DFT results

crystal	space group	system	theory	calculated smallest direct gap [eV]	measured
NbNO	I4<sub>1</sub>md, tetragonal	-	HSE06@PBE	2.818	NbNO (P21/c): band gap 2.1 eV (film)
indium orthotantalate	Cmmm, orthorhombic	+2% (100) biaxial strain, out-of-plane dimension fixed	PBE0@PBE	4.925	-
rock-salt CsF	Fm-3m	+4.5% biaxial strain in the (001) plane, other dimensions held	GW (G₀W₀@PBEsol)	8.303	-
ZnCdB4H16	Cmm2	-	r2SCAN+D3(BJ)	4.358	-
B2AsSb	P-4m2	-2% biaxial strain in the (001) plane	hybrid DFT (HSE06)	1.680	-
InBN<sub>2</sub>	P3m1, trigonal	-	PBE0	2.575	-
AlIn<sub>2</sub>P<sub>2</sub>Sb	Imm2, orthorhombic	-2% (001) biaxial strain	PBE0	1.772	-
CaCl2-type calcium dibromide	Pnnm, orthorhombic	+2.4% (100) biaxial strain	DFT (r2SCAN)	5.089	-
silver aluminium oxide	R3m, rhombohedral	-	HSE06@PBE	3.007	-
GeSi5C6	P3m1	-	HSE06@PBE	4.147	-
Pb2HfZrO6	I4/m	-	HSE06@PBE	3.358	-
ordered Sn<sub>0.25</sub>Ge<sub>0.5</sub>Si<sub>0.25</sub>O<sub>2</sub>	C2/m, monoclinic	uniaxial strain ∥ [001]: -0.5%	PBE+D3(BJ)	1.726	-